{"compound": "NaReN2", "space_group": "P-6m2", "method": "hybrid DFT (HSE06)", "calculated direct gap E_g^dir [eV]": 2.64}
{"compound": "SrBi2O(BO3)2", "space_group": "P63", "method": "hybrid DFT (HSE06)", "calculated direct gap E_g^dir [eV]": 4.29}
{"compound": "trechmannite AgAsS2", "method": "hybrid DFT (HSE06)", "calculated direct gap E_g^dir [eV]": 2.33, "measured": "AgAsS2 (phase not stated): smallest direct gap 2.14 eV (293 K, photoconductivity spectral maximum)"}
{"compound": "thallium(I) orthovanadate", "space_group": "P6_3", "method": "hybrid DFT (HSE06)", "calculated direct gap E_g^dir [eV]": 3.85, "calculated E_g (with SOC) [eV]": 3.29}
{"compound": "VH2BO5", "space_group": "Cc", "method": "hybrid DFT (HSE06)", "calculated direct gap E_g^dir [eV]": 3.63}
{"compound": "InGaSeS", "space_group": "P-6m2", "method": "hybrid DFT (HSE06)", "calculated direct gap E_g^dir [eV]": 1.62}
{"compound": "ZrOSe", "space_group": "P213", "method": "hybrid DFT (HSE06)", "calculated direct gap E_g^dir [eV]": 3.62}
{"compound": "SnO", "space_group": "Pbca", "method": "hybrid DFT (HSE06)", "calculated direct gap E_g^dir [eV]": 1.90, "calculated E_g (with SOC) [eV]": 1.84, "D_calc [g/cm3]": 5.29, "energy relative to the most stable decomposition products [meV per atom]": 38, "measured": "SnO (P4/nmm): smallest direct gap 2.5 eV, band gap 0.7 eV; SnO (tetragonal, P4/nmm): density 6.45 g/cm³ (298 K)"}
{"compound": "NaVMoO6", "space_group": "Cm", "method": "hybrid DFT (HSE06)", "calculated direct gap E_g^dir [eV]": 4.27}
{"compound": "Li3MgZn2Sb3", "space_group": "Imm2", "method": "hybrid DFT (HSE06)", "calculated direct gap E_g^dir [eV]": 1.62}
{"compound": "K2BeSe2", "space_group": "Ibam", "method": "hybrid DFT (HSE06)", "calculated direct gap E_g^dir [eV]": 3.98}
{"compound": "Ba2SbI", "space_group": "R-3m", "method": "r²SCAN+rVV10", "calculated direct gap E_g^dir [eV]": 1.24}
{"compound": "CsSrBiCl6", "space_group": "P312", "method": "hybrid DFT (HSE06)", "calculated direct gap E_g^dir [eV]": 5.12}
{"compound": "NaHoTi2O6", "space_group": "Pmn2_1", "method": "hybrid DFT (HSE06)", "remark": "4f levels left out", "calculated direct gap E_g^dir [eV]": 4.16}
{"compound": "Rb3(CN)2Br", "space_group": "P-3m1", "method": "hybrid DFT (HSE06)", "calculated direct gap E_g^dir [eV]": 6.62}
{"compound": "Tl3GaF6", "space_group": "Fm-3m", "method": "hybrid DFT (HSE06)", "calculated direct gap E_g^dir [eV]": 4.25}